DFT results

face-centered cubic iridium, substitutional Mo, 1/27 substitution / r2SCAN+SOC / substitutional energy: -1.56 eV
rhombohedral Cs4HgP2 (space group R-3m) / GGA-PBEsol / ΔE_f: -0.39 eV per atom
tetragonal TiRh2Ni (space group P4/mmm), Cu dopant on a Ni site, 1/8 substitution / BEEF-vdW / substitutional energy: 0.27 eV
triclinic Li2Sn2Se3 (space group P-1), Mg dopant on a Li site, 1/10 substitution / GGA-PBEsol / unit cell dimension a: 4.256 angstrom / b-axis lattice constant: 6.613 angstrom / c: 6.981 angstrom / average distance from the impurity site to the 6 nearest atoms: 2.700 angstrom / relative change in volume per atom: 1.173 %
MnCo2Sn (space group Fm-3m), Pb substituting for Sn, 1 in 8 / r2SCAN+rVV10 / electronic DOS in a window of about ±0.4 eV centered on the Fermi energy: 0.550 states/eV per atom / spin polarisation near the Fermi level: -0.91 % / net μ_spin per cell: 41.77 μB / maximum site-projected spin moment: 3.472 μB
rhombohedral NaLaSe2 (space group R-3m), (10-10) surface, 12.5 Å thick film / sX-LDA / CBM depth below vacuum: 3.02 eV
TiMo2Al8 (space group Cm), Fe substituting for Mo (next to 12 Al), 1 in 10 / HSE06 hybrid DFT / electronic DOS in a window of about ±0.4 eV centered on the Fermi energy: 0.302 states/eV per atom / spin polarisation near the Fermi level: 2.00 % / net μ_spin per cell: 2.406 μB / maximum site-projected spin moment: 2.767 μB
tetragonal ZrNi2Si2 (space group I4/mmm), Al dopant on a Ni site, 1/10 substitution / r2SCAN meta-GGA / electronic DOS in a window of about ±0.4 eV centered on the Fermi energy: 0.453 states/eV per atom
cubic ScNiZn3 (space group Pm-3m), neutral Zn on the Ni site, relative to the pure elements, supercell of 30 atoms / GGA-PBEsol / defect formation energy: 0.23 eV
rhombohedral KIO3 (potassium iodate) (space group R3), N dopant on an O site (site 2 of 4), 1/24 substitution / HSE06 hybrid DFT / theoretical energy gap between occupied and unoccupied states: 2.326 eV / net μ_spin per cell: 1 μB / maximum site-projected spin moment: 0.583 μB
tetragonal MgHgPbSiP4 (space group I-4) / WC / theoretical bandgap: 0.65 eV
trigonal Fr4K2ICl5 (space group P-3m1) / r2SCAN meta-GGA / bulk modulus B_0: 14 GPa
monoclinic Ca3Pt6PdB2 (space group C2/m), Al dopant on a Pt site, 1/18 substitution / PET-MAD-S 1.6 (machine-learned potential) / substitutional energy: 0.33 eV
monoclinic AgZn4 (space group C2/m), (001) surface, 11.0 Å thick film / r2SCAN meta-GGA / nearest-neighbor distance averaged over all atoms: 2.583 angstrom / slab thickness d between the centres of the outermost atoms: 9.656 angstrom / shortest interatomic contact: 2.465 angstrom
tetragonal Rb2VCl4Br2 (space group I4/mmm) / MACE-MPA-0 (machine-learned potential) / Voigt–Reuss–Hill shear modulus: 4.65 GPa / E_Hill: 11.70 GPa / stiffness matrix element C11: 18.07 GPa / stiffness matrix element C12: 4.21 GPa / stiffness matrix element C13: 4.95 GPa / stiffness matrix element C33: 10.43 GPa
tetragonal BaIn6Ga2 (space group P4/mmm) / GGA-PBEsol / bulk modulus B_0: 43 GPa
trigonal Zn3Se2Te (space group P3m1) / r2SCAN meta-GGA / unit cell dimension a: 4.109 angstrom / c: 20.24 angstrom
orthorhombic MoP2 (molybdenum diphosphide) (space group Cmc2_1), (100) surface, 7.8 Å thick film / r2SCAN meta-GGA / vacuum work function: 4.27 eV
chalcopyrite zinc tin arsenide / GGA-PBEsol / mean atomic volume: 25.1 Å^3/atom [lab value: volume 25.04 Å³/atom (diffraction)]
orthorhombic Mn2PtPd (space group Pmmm) / GGA-PBEsol (remark: not the ground state) / unit cell dimension a: 2.899 angstrom / b-axis lattice constant: 3.426 angstrom / c: 5.807 angstrom / density: 11.84 g/cm3 / nearest-neighbor distance averaged over all atoms: 2.672 angstrom / shortest interatomic contact: 2.671 angstrom
Nb5Se2 (space group I4/mmm), Sb substituting for Nb (8-fold site), 1 in 25 / r2SCAN+D3(BJ)-ATM / electronic DOS in a window of about ±0.4 eV centered on the Fermi energy: 0.662 states/eV per atom
tetragonal Sr3BeN2O (space group P4/mmm), Mg dopant on a Be site, 1/4 substitution / GGA-PBEsol / substitutional energy: 2.15 eV
enargite-type Cu3SbS4, Zn dopant on a Cu site (site 1 of 2), 1/12 substitution / HSE06 hybrid DFT / electronic DOS in a window of about ±0.4 eV centered on the Fermi energy: 0.180 states/eV per atom
CaZnPH (space group P63mc), (11-20) surface, 7.9 Å film / r2SCAN+rVV10 / IP: 4.31 eV
rhombohedral TiGaF6 (space group R-3), Co dopant on a Ti site, 1/4 substitution / r2SCAN meta-GGA (remark: doubtful: the run may have ended in a false, metastable or unconverged electronic or spin state) / substitutional energy: 3.58 eV
Sr4Cu3NiGe2Si2 (space group Fmm2) / DFT-LDA (remark: doubtful: it includes the strain energy of another functional's geometry) / ΔH_mix relative to Sr2Ni2GeSi (P4mm) and Sr2Cu2GeSi (P4mm): 6.965 meV per atom
Y8Ru (space group P-62m), neutral B interstitial, 27-atom cell / r2SCAN+D3(BJ)-ATM+SOC / electronic DOS in a window of about ±0.4 eV centered on the Fermi energy: 1.153 states/eV per atom
tetragonal V4WRu (space group P4/mmm) / PET-OMat-S (machine-learned potential) / bulk modulus B_0: 218 GPa
monoclinic InGa3Te2Se2 (space group Cm) / DFT-LDA (remark: doubtful: it includes the strain energy of another functional's geometry) / ΔE_f: -0.37 eV per atom
hexagonal Ti4SnN2O (space group P-6m2) / r2SCAN meta-GGA / unit cell dimension a: 3.063 angstrom / c: 11.83 angstrom
Y2Hf2Ir3 (space group R-3m), (10-11) surface, 3.9 Å film / r2SCAN meta-GGA / electronic DOS in a window of about ±0.2 eV centered on the Fermi energy: 0.856 states/eV per atom
2H-barium nickelate (space group P6_3/mmc), Lu dopant on a Ba site, 1/6 substitution / r2SCAN+rVV10 (remark: doubtful: it includes the strain energy of another functional's geometry) / substitutional energy: -0.38 eV